First-principles data

Formula & Space group & System & Method & Remark & Result & expt. \\
\hline
CaRuO$_{2}$S & P4/mmm & - & WC & doubtful & largest spin moment on one atom 0.000 μB & - \\
paraelectric hexagonal YMnO$_{3}$ & - & - & DFT-PBEsol & - & largest spin moment on one atom 3.653 μB & YMnO3 (hexagonal ferroelectric, P63cm): ordered moment = 3 μB (for Mn, neutron diffraction) \\
MnFeP$_{2}$O$_{6}$ & - & free-standing 2D crystal & DFT-PBEsol & doubtful & largest spin moment on one atom 4.121 μB & - \\
vanadium telluride VTe$_{2}$ & - & free-standing 2D crystal & LDA (VWN) & - & largest spin moment on one atom 0.841 μB & - \\
gadolinium gallium aluminum oxide GdGa$_{2}$AlO$_{6}$ & R3 & +1.5% uniaxial strain along [0001] & r2SCAN+D3(BJ) & - & largest spin moment on one atom 6.753 μB & - \\
FeMn2Ti2O8 & Cmce & - & PBE+U & - & largest spin moment on one atom 4.300 μB & - \\
Mn$_{2}$TeSe & P3m1 & spins alternating (11-20) planes & DFT-PBEsol & - & largest spin moment on one atom 3.950 μB; energy relative to the ferromagnetic start -258.4 meV per Mn atom & - \\
hafnium vanadium sulfide HfVS$_{4}$ & - & free-standing 2D crystal, +4% biaxial strain in its plane & MS2 & - & largest spin moment on one atom 1.057 μB & - \\
Ca2Mn2N & P4/mmm & - & DFT-PBEsol & doubtful: differences from other cells or methods may come from unequal k-meshes, smearings or other settings & largest spin moment on one atom 3.866 μB & - \\
barium vanadium silver oxide Ba$_{2}$V$_{2}$AgO$_{6}$ & I4/mmm & - & DFT-r2SCAN & - & largest spin moment on one atom 1.960 μB & - \\
Hf3Co2Cu2Sn4 & C2/m & - & DFT-PBE & - & largest spin moment on one atom 0.340 μB & - \\
Co$_{3}$TeO$_{6}$ & P$\bar{1}$ & - & PBE+U & - & largest spin moment on one atom 2.720 μB & Co3TeO6 (R3): ordered moment = 2.87 μB (for Co, 1.5 K, neutron powder diffraction) \\